Calculated properties

L12 Fe₃Ge, [001] axis strained uniaxially by -1%
functional: r²SCAN
near-Fermi-level density of states (DOS, window half-width ≈ 0.2 eV): 0.393 states/eV per atom
avg. Fermi velocity vF: 5.314 10⁵ m/s
spin polarisation of the electronic states near the Fermi level: 8.58 %
max. atomic spin moment ms: 2.729 μB
experimental value: unstrained Fe3Ge (Pm-3m): ordered moment = 2.2 μB (for Fe, by magnetisation measurements)